First-principles data

HfIr [P4/mmm, #123] by vdW-DF3-opt1 → lowest Γ-point phonon frequency excluding acoustic modes (imaginary reported as negative) 125.0 cm^-1
AlPt [Pm-3m, #221], constrained to the ScPt lattice by DFT-r2SCAN → calculated bandgap energy 0.00 eV; vs experiment: unstrained AlPt (cubic chiral B20 (FeSi type), P213): band gap = 0 eV (metallic, no gap)
PbGe2 [I41/amd, #141] by vdW-DF-C09 (remark: doubtful: it includes the strain energy of another functional's geometry) → formation energy per atom 0.25 eV/atom
Nb2Ru [P-3m1, #164], under 8 GPa by optB88-vdW → density of states within about 0.2 eV of the Fermi energy 0.514 states/eV per atom
In4As3Sb [R3m, #160], -1.5% biaxial strain parallel to (0001) by DFT-r2SCAN → cell length a 4.333 Å, lattice parameter c 43.55 Å, mass density 5.668 g/cc, mean NN distance 2.657 Å, d_min(As–first shell) 2.632 Å, first-shell As bond distance (max.) 2.651 Å
3R-molybdenum(IV) selenide by HSE06+D3(BJ) → calculated lowest direct band-gap energy E_dir 1.916 eV; vs experiment: MoSe2 (2H, P63/mmc): smallest direct gap = 1.69 eV (single crystal, 77 K, A exciton series limit, E perpendicular to c, exciton absorption series)
Ge2LaNbO6 [R3, #146] by rVV10 → cell volume per atom 14.7 A^3/atom
CsAuTe3 [C2/c, #15] by DFT-HSE06 → calculated bandgap energy 1.35 eV
GeSi4 [I-4m2, #119] by HISS → cell volume per atom 20.4 A^3/atom
InGaAl2O6 [R-3] by DFT-r2SCAN → electron band mass 0.34 m0
ReNiB2 [Amm2, #38] by DFT-r2SCAN → formation energy per atom -0.21 eV/atom
AuCu [P-6m2, #187] by sX-LDA → density of states within about 0.2 eV of the Fermi energy 0.213 states/eV per atom, Fermi velocity averaged over the Fermi surface 15.51 10⁵ m/s
LuScSe2 [R3m, #160] by PET-MAD-S 1.6 (machine-learned potential) → formation energy per atom -1.81 eV/atom
Co4Pt2Ni2Al3Si [Fmm2] by DFT-PBEsol → bulk modulus K 158 GPa
BeHg2Zn2Te5 [R3m] by r²SCAN+D3(BJ) → cell volume per atom 29.5 A^3/atom
Ru2CO [I41/amd, #141] by HISS (remark: doubtful: it relaxed to a cell whose proportions differ from the given one's by over 8%) → density of states within about 0.2 eV of the Fermi energy 0.377 states/eV per atom